First-principles data

1. brookite TiO₂ (No. 61), +1.5% uniaxial strain along [010]: PET-OMAD-S+D3(BJ) (machine-learned potential) atomic volume 10 A^3/atom; vs observed: unstrained TiO2 (Pbca): volume 10.72 Å³/atom (diffraction)
2. monoclinic Sn₅Si₃ (No. 8), +0.75% shear strain between [010] and [001]: PET-MAD-S 1.6 (machine-learned potential) E_strained − E_unstrained 0.152 meV atom⁻¹, shear stress 0.217 GPa
3. rhombohedral Ni₄AgCuSn₂ (No. 166), +0.8% biaxial strain in the (0001) plane: PET-OMat-S (machine-learned potential) atomic volume 14 A^3/atom
4. cubic DyPtBi (No. 216), +0.5% biaxial strain in the (001) plane: PET-OMat-S (machine-learned potential) E_strained − E_unstrained 0.555 meV atom⁻¹, mean biaxial stress (tension positive) 0.703 GPa
5. Gd2Co7-type La₂Ni₇, -1% biaxial strain in the (0001) plane: PBEsol atomic volume 14 A^3/atom; vs observed: unstrained La2Ni7 (P63/mmc): volume 15.12 Å³/atom (diffraction)
6. trigonal InGa₂Al₃N₆ (No. 156), -0.8% biaxial strain in the (11-20) plane: MACE-MPA-0 (machine-learned potential) atomic volume 12 A^3/atom
7. monoclinic Mn₃Co₂Pt₅ (No. 10), +1.12% shear strain between [001] and [010]: SevenNet-l3i5 (machine-learned potential) E_strained − E_unstrained 0.419 meV atom⁻¹, shear stress 0.855 GPa
8. orthorhombic MgCdSeTe (No. 25): HSE06 calculated minimum direct band gap 2.092 eV
9. orthorhombic Sr₂BiNbO₆ (No. 25): PBE (remark: doubtful: it includes the strain energy of another functional's geometry) enthalpy of formation -2.3 eV atom⁻¹
10. InN (F-43m): LDA Hill shear modulus 49.97 GPa, VRH-averaged elastic modulus E 133.7 GPa, ΔE relative to the WZ phase 10.71 meV atom⁻¹, Poisson's ratio from the Hill-averaged bulk and shear moduli 0.338, theoretical Vickers hardness (Hv, empirical model) 7.545 GPa, isotropic aggregate VP 5.408 km s⁻¹; vs observed: InN (P63mc): Vickers hardness 11.2 GPa
11. rock-salt HgTe (Fm-3m): PBE elastic stiffness c44 13.89 GPa, Poisson's ratio from the Hill-averaged bulk and shear moduli 0.344, isotropic aggregate VP 2.707 km s⁻¹, transverse sound velocity vt of the polycrystalline aggregate 1.319 km s⁻¹, θD^el 143.8 K; vs observed: HgTe (F-43m): Poisson's ratio 0.344 (isotropic average of measured elastic constants), longitudinal speed of sound 2.76 km/s (298 K), Debye temperature 147.5 K
12. rhombohedral Li₂TaNbO₆ (No. 148), +3% uniaxial strain along [11-20], other dimensions held: PET-MAD-S 1.6 (machine-learned potential) E_strained − E_unstrained 7.589 meV atom⁻¹, uniaxial stress σ (positive in tension) 7.582 GPa
13. monoclinic ScTaCl₈ (No. 3), +2.25% shear strain between [010] and [100]: PBE+D3(BJ) E_strained − E_unstrained 0.426 meV atom⁻¹, shear stress 0.228 GPa
14. trigonal In₇AlP₃Sb₅ (No. 156): PET-OMat-S (machine-learned potential) lowest zone-center optical phonon frequency (negative if imaginary) 18.24 cm⁻¹
15. hexagonal MgIn₂GeO₆ (No. 187): MACE-MPA-0 (machine-learned potential) enthalpy of formation -1.8 eV atom⁻¹
16. orthorhombic Zr₄SiC (No. 74), +1.6% biaxial strain in the (001) plane: PBEsol atomic volume 20 A^3/atom
17. rhombohedral IrCo₃Si₄ (No. 146), -1% uniaxial strain along [0001]: SevenNet-0 (machine-learned potential) atomic volume 12 A^3/atom
18. monoclinic Rb₃FeTi₇O₁₇ (No. 8): PBE+U maximum local spin moment 4.290 Bohr magnetons
19. orthorhombic Ta₂TiCN₂ (No. 38): r2SCAN+rVV10 D(E) averaged from about 0.2 eV below to about 0.2 eV above EF 0.406 states/eV per atom
20. Ni2Cu (I4/mmm), +1% biaxial strain in the (001) plane: MEAM (force field) atomic volume 11 A^3/atom
21. monoclinic CoPtNi₂Si₄ (No. 6): SevenNet-l3i5 (machine-learned potential) atomic volume 13 A^3/atom
22. tetragonal PbHfO₃ (No. 99): vdW-DF-cx total energy with respect to the Pm3̄m structure -9.79 meV atom⁻¹
23. cubic ScMg₃ (No. 221), on the lattice of ScIn3: PBE B0 42 GPa
24. alpha-Sr2CrO4 (I4/mmm): vdW-DF (remark: not the ground state) maximum local spin moment 1.815 Bohr magnetons
25. tetragonal Tl₂Ge₂Cl₃Br₃ (No. 115): LDA atomic volume 28 A^3/atom
26. orthorhombic In₂GaSb₃ (No. 44), -0.8% uniaxial strain along [010]: PBEsol maximum distance from Sb to its first-shell neighbors 2.808 Å, mean strain normal to the load axis 0.235 %
27. Pt6GeSb (I4mm): LDA calculated band gap 0.0 eV
28. tetragonal CdSnO₂ (No. 99): rev-vdW-DF2 atomic volume 17 A^3/atom
29. 4H-Ge, +2.25% biaxial strain in the (10-10) plane, other dimensions held: GFN1-xTB (tight binding) (remark: without LO-TO splitting) ω_max(Γ) 214 cm⁻¹; vs observed: unstrained Ge (diamond, Fd-3m): highest zone-centre phonon 300.6 cm⁻¹ (Raman)
30. β-quartz SiO₂, +1.5% biaxial strain in the (11-20) plane: PBE+D3(BJ) calculated band gap 5.4 eV; vs observed: unstrained SiO2 (α-quartz, P3121): band gap 8.9 eV
31. FeB-type HfSi (No. 62): WC D(E) averaged from about 0.2 eV below to about 0.2 eV above EF 0.226 states/eV per atom
32. hcp Ir (No. 194), +3% biaxial strain in the (11-20) plane: PBE a-axis lattice constant 2.798 Å, cell parameter along the c axis 4.579 Å, crystal density 21.08 g/cm^3, avg. NN distance rNN 2.698 Å, d_min(Ir–first shell) 2.698 Å, maximum distance from Ir to its first-shell neighbors 2.805 Å; vs observed: unstrained Ir (Fm-3m): density 22.5 g/cm³ (given as specific gravity)